DFT results

(1 1 0) C₂TiZr surface (#123), d_slab = 11.4 Å; PW91; workfunction 3.97 eV
PtAl, (110) film, about 13 Å thick, with Ga for the outermost Al; PBE; workfunction 4.81 eV
Zr3RhCu2 (Cmmm), (100) surface, 4.5 Å film; PBEsol; workfunction 3.68 eV
(1 1 0) C1b CoMnSb surface, d_slab = 8.2 Å; PBE; workfunction 4.52 eV
HfSTe (#156), freestanding sheet, 4 monolayers; LDA (remark: doubtful); workfunction 4.94 eV
Nb (Im-3m), (110) surface, 9.4 Å film; LDA; workfunction 4.73 eV; vs measured: work function = 4.63 eV ((110) face)
Zr2Se3Te (Cm), sheet, 1 layer; LDA; workfunction 5.20 eV
(0 1 0) Ge₂PtZr surface (#31), d_slab = 18.6 Å; PBE; workfunction 3.73 eV